Calculated properties

CdMg₂P₂ [P3m1] by PBEsol → volume per atom 19.6 Å³/atom
ZnTi₂N MAX phase, under biaxial strain of +2% in the (0001) plane by PBEsol → volume per atom 13.1 Å³/atom
B₂Ga₂Al₃Sb₇ [R3m] by r²SCAN → volume per atom 26.1 Å³/atom
ordered HgS₀.₂₅Se₀.₂₅Te₀.₅ [Amm2] by r²SCAN → volume per atom 31.5 Å³/atom
Ta3In [P4/mmm] by mBEEF → volume per atom 18.2 Å³/atom
ordered Cd₀.₆Zn₀.₄Se₀.₄Te₀.₆ [R3m] by Stillinger-Weber (force field) → volume per atom 29.2 Å³/atom
Al₂PtNi [P4/mmm], +0.8% axial strain in the [001] direction by PBEsol → volume per atom 13.2 Å³/atom
Ga₂SbBi [P4̄m2] by r2SCAN0 → volume per atom 29.7 Å³/atom
PbSnSSe [C2/m] by LDA → volume per atom 25.0 Å³/atom
ordered Mg₀.₂Cd₀.₄Hg₀.₄Te [Imm2] by r2SCAN50 → volume per atom 33.9 Å³/atom
Mo2PdSi3 [Amm2] by r2SCAN+SOC → volume per atom 14.0 Å³/atom
YLiK₂I₆ [R3] by r²SCAN → volume per atom 41.2 Å³/atom
AlBN₂ [P4̄m2], under an applied pressure of 5 GPa by LAK → volume per atom 8.0 Å³/atom
RhGe₂ [Fm3̄m] by WC → volume per atom 17.0 Å³/atom
PdCaSi [P4/nmm] by LDA → volume per atom 19.3 Å³/atom
ordered Sn₀.₁₂₅Si₀.₈₇₅ [Cm], under biaxial strain of +1.6% in the (001) plane by PBEsol → volume per atom 22.0 Å³/atom
CuZn₂CoMg₂ [C2/m] by PET-OMat-S (machine-learned potential) → volume per atom 14.9 Å³/atom
InPtRh₂ [I4/mmm] by PBEsol → volume per atom 15.2 Å³/atom
InPd₃ [Pm3̄m], +2% axial strain in the [001] direction by PET-OMAD-S (machine-learned potential) → volume per atom 15.7 Å³/atom
ordered Si₀.₅Ge₀.₅ [Fmmm], under biaxial strain of -1.5% in the (001) plane by PBEsol → volume per atom 22.1 Å³/atom
AlRhMo₂ [P4/mmm] by vdW-DF2 → volume per atom 16.0 Å³/atom
silver orthothiophosphate (Ag₃PS₄) [I4̄2m] by r2SCAN+D4+SOC → volume per atom 21.3 Å³/atom [observed: Ag3PS4 (Pmn21): volume 21.32 Å³/atom (diffraction)]
CoCu2Al3 [C2/m] by r²SCAN → volume per atom 12.3 Å³/atom
Mg5ZnO6 [P4/mmm] by PBEsol → volume per atom 9.4 Å³/atom